Simulation summary

## La2SSe2 in P-6m2, (11-20) surface, 7.0 Å film
GGA-PBE results
surface energy γ: 0.50 J/m^2

## MoRu in P-6m2, Nb substituting for Mo, 1 in 18
PET-OMat-S (machine-learned potential) results
substitution energy: -0.02 eV

## zirconia (ZrO2) in Pca2_1, V_Zr^{0} defect, 24-site supercell, μ_O at the O-rich limit
GGA-PBE results
remark: doubtful: it includes the strain energy of another functional's geometry
energy of formation: 5.69 eV

## Ti2CO in R-3m
MACE-MPA-0 (machine-learned potential) results
c44: 100.7 GPa

## V2CoNi3Sn2 intermetallic in Pn-3m
GGA-PBE results
magnetization M: 0.32 μB per atom

## Ge2SSe in P2_1/m, two-dimensional crystal, 3-layer slab
PBE0@PBE results
IP: 5.21 eV
experiment: Ge2SSe (alloy, Pnma): ionisation energy = 5.6 eV (XPS)

## AlGa2As3 (aluminum gallium arsenide) in Cmc2_1, (010) face, 6.9 Å slab
HSE06@PBE results
calculated min. direct gap: 2.113 eV

## ZrTiN2 (zirconium titanium nitride) in P4/mmm
LDA results
unit-cell parameter a: 3.096 Å
unit-cell parameter c: 4.374 Å

## CoAgAl2 intermetallic in P4/mmm, (110) face, 8.1 Å slab
GGA-PBEsol results
surface energy γ: 1.61 J/m^2

## K4OI2(100) slab in I4/mmm, 5.4 Å slab
GGA-PBE results
surface energy γ: 0.15 J/m^2

## AuAl in Pnma, (001) surface, 9.4 Å film
GGA-PBEsol results
surface energy γ: 1.36 J/m^2

## As2SSe2 in Cm
HSE06@PBE results
calculated energy gap: 1.17 eV
experiment: As2SSe2 (amorphous): optical gap = 1.62 eV (298 K, glass; edge at 15% transmission, 0.178 cm thick (absorption about 8 cm-1), optical transmission)

## WGeSi(001) slab in Cmcm, 9.2 Å slab
GGA-PBE results
electron work function: 4.56 eV

## rock-salt lead sulfide(001) slab, 5.9 Å slab
GGA-PBEsol results
surface energy γ: 0.17 J/m^2

## PbSnI6 (lead tin iodide) in R3
PBE+D3(BJ) results
K0: 12 GPa

## NaBiTe2 (sodium bismuth telluride) in R3m, (11-20) face, 10.5 Å slab
LDA results
remark: doubtful: it includes the strain energy of another functional's geometry
surface energy γ: 0.08 J/m^2

## PbO, sheet
LDA results
E_vac − E_CBM: 2.43 eV

## Mg3STe2 in P-3m1, (11-20) surface, 10.0 Å film
HSE results
E_vac − E_CBM: 3.91 eV

## Li3Ga2 intermetallic in R-3m, (0001) face, 13.8 Å slab
GGA-PBEsol results
electron work function: 4.38 eV

## α-cristobalite germanium dioxide(001) slab, 5.5 Å slab
PW91 results
E_vac − E_CBM: 6.22 eV

## FeSi-type OsSi in P213, neutral Si vacancy, 32-atom cell
GGA-PBE results
remark: doubtful
net magnetic moment of the simulation cell (spin only): 0.443 μ_B
largest atomic spin magnetic moment: 0.123 μ_B

## TiMoNi4 intermetallic in C2/m, (110) face, 5.0 Å slab
PET-OMat-S (machine-learned potential) results
surface energy γ: 2.52 J/m^2

## W3MoS7Te in Cm
GLLB-SC results
orientationally averaged effective hole mass (harmonic average): 0.847 mₑ

## silver indium sulfide (AgInS2) in Ama2
GGA-PBEsol results
formation enthalpy: -0.39 eV per atom

## GaGeTe in R-3m, sheet, 1 layer
LDA results
energy of cleavage: 0.18 J/m^2

## AlGa2P2As in P3m1, Mg_Al defect, site fraction 1/4
HSE results
calculated largest eigenvalue gap in the neighborhood of the Fermi level: 1.810 eV
calculated energy of the lowest unoccupied state relative to the highest occupied state: 0.000 eV

## WAsBr, Te_As defect in a sheet, +2% in-plane biaxial strain, 1 in 12 substituted
vdW-DF-cx results
remark: doubtful
electron work function: 5.20 eV

## Mg3ZnO4 in C2/m, (010) surface, 6.0 Å film
GGA-PBEsol results
IP: 4.83 eV

## InAlPAs in P3m1, (11-20) surface, 6.2 Å film
GGA-PBE results
⟨dNN⟩: 2.451 Å
film thickness (nucleus to nucleus): 4.852 Å
minimum interatomic distance: 2.327 Å

## YInSc4N6 (yttrium indium scandium nitride) in Cmmm, In_Sc^{0} defect (site 2 of 2), 24-atom supercell
LDA results
mean radial displacement of the defect's first coordination shell (positive outward): 0.064 Å
maximum displacement of a host atom from its unrelaxed position: 0.075 Å

## zirconium molybdate (ZrMo2O8), Nb_Mo defect in a sheet, with 25% niobium
HSE06@PBE results
remark: doubtful: the cells may differ in a second way, such as a distortion that only some of them made, so their differences needn't come from the stated change
calculated largest eigenvalue gap in the neighborhood of the Fermi level: 2.911 eV
calculated energy of the lowest unoccupied state relative to the highest occupied state: 2.046 eV
largest atomic spin magnetic moment: 0.428 μ_B

## Mg2Pt3O8 (magnesium platinum oxide) in R-3m, Bi_Mg defect, site fraction 1/4
GGA-PBEsol results
calculated largest eigenvalue gap in the neighborhood of the Fermi level: 1.176 eV
calculated energy of the lowest unoccupied state relative to the highest occupied state: 0.000 eV